## anti-rutile dititanium nitride, neutral nitrogen vacancy (VN), 24-atom cell
revPBE results
density of states within about 0.4 eV of the Fermi energy: 0.635 states/eV per atom

## Hf3Zr3N6SO2 (Cm)
r2SCAN results
ρ: 8.349 g/cm3
mean nearest-neighbor separation: 2.158 Å
lattice parameter a: 13.93 Å
cell parameter along the b axis: 3.306 Å
c-axis lattice parameter: 8.362 Å
∠(a, c) of the conventional cell: 98.72 deg

## BeCdSeTe (P3m1)
r2SCAN results
lattice parameter a: 4.143 Å
c-axis lattice parameter: 6.902 Å

## α-calcium dihydride, lanthanum atom occupying a calcium lattice site (LaCa), 1 in 8
PBEsol results
lattice parameter a: 5.805 Å
cell parameter along the b axis: 3.610 Å
c-axis lattice parameter: 6.740 Å
⟨d⟩ from the doped site to its 9 NNs: 2.417 Å
relative change in volume per atom: 2.835 %

## beta-lanthanum metal
PBEsol results
average volume per atom: 34 Å³ per atom
experimental value: volume 37.03 Å³/atom (diffraction)

## willemite-II Si3N4 (I-43d), neutral Si vacancy, 28-atom cell
PBE0 results
calculated largest eigenvalue gap in the neighborhood of the Fermi level: 3.139 eV
calculated electronic gap between occupied and empty levels: 2.169 eV
total spin moment m_s of the cell: 4 μ_B
largest local spin magnetic moment μ_spin: 0.523 μ_B
experimental value: undoped Si3N4 (amorphous): band gap 5.0 eV (approximate value)

## GeC7 (P-43m)
LAK results
calculated energy gap: 2.9 eV

## Si7Ge (P-43m)
PBEsol results
highest phonon frequency at q = 0 for the cell used in the calculation: 497.1 cm-1
mixing enthalpy (reference states: Ge and Si, both in space group Fd-3m): 7.238 meV per atom

## TiTaC2 (R-3m), phosphorus atom occupying a carbon lattice site (PC), 1 in 14
BLYP results
remark: doubtful: it includes the strain energy of another functional's geometry
substitution energy: 1.8 eV

## Ge9Si25P2 (Cm), middle pair
MACE-MPA-0 (machine-learned potential) results
E(pair) − E(isolated defects): -0.073 eV

## Li4CdP2 (R-3m)
PET-MAD-S 1.6 (machine-learned potential) results
remark: without LO-TO splitting
highest optical phonon frequency at Γ: 415 cm-1

## hafnium(IV) sulfide (P63mc)
HSE06 results
calculated largest eigenvalue gap in the neighborhood of the Fermi level: 1.727 eV
calculated electronic gap between occupied and empty levels: 1.727 eV
experimental value: HfS2 (1T octahedral layered, P-3m1): band gap 1.96 eV

## iron ditelluride, (010)-cut slab, about 9 Å thick
PBE results
density of states within about 0.2 eV of the Fermi energy: 0.939 states/eV per atom
spin polarization P close to the Fermi level: -41.77 %
largest local spin magnetic moment μ_spin: 1.476 μ_B

## FeCo, (110)-cut slab, about 8 Å thick
PBEsol results
net spin moment: 2.2 μB/atom

## Sr2Pb2BiAs2Cl3 (Cm)
PET-MAD-S 1.6 (machine-learned potential) results
formation enthalpy: -1.2 eV atom⁻¹

## WMo2 (P-3m1), niobium atom occupying a tungsten lattice site (NbW), under +1.2% of biaxial strain in the (0001) plane ({111} on the underlying cubic axes), 11.1% Nb
rSCAN results
density of states within about 0.4 eV of the Fermi energy: 0.554 states/eV per atom

## MgFeClI2Br, two-dimensional crystal
HSE06 results
remark: doubtful: it includes the strain energy of another functional's geometry
alloy formation energy referenced to the corresponding MgFeClBr3 and MgFeClI3 sheets: -4.957 meV per atom

## Cd3SSeTe (P3m1)
HSE06 results
calculated minimum direct energy gap: 0.920 eV

## SnSi3Ge4 (Fmm2)
AM05 results
average volume per atom: 23 Å³ per atom

## MgZnO2, (001) film, about 9 Å thick ({100} on the underlying cubic axes)
PBE results
CBM depth below vacuum: 3.3 eV

## Ga3YN4 (P-43m), cadmium atom occupying an yttrium lattice site (CdY), 1 in 4
PBEsol results
lattice parameter a: 4.673 Å
⟨d⟩ from the doped site to its 4 NNs: 2.168 Å
relative change in volume per atom: -0.914 %

## Cu2MnSn (Cmcm), (001) face, 8.6 Å film
r2SCAN results
remark: doubtful
spin polarization P close to the Fermi level: -22.15 %

## FeB-type HfSi (Pnma), (100) surface, 3.4 Å film
PBEsol results
surface energy σ: 2.6 J m⁻²

## BaZrAl4Si2Ge2 (P2/m)
RPBE results
remark: doubtful: it includes the strain energy of another functional's geometry
formation enthalpy: -0.2 eV atom⁻¹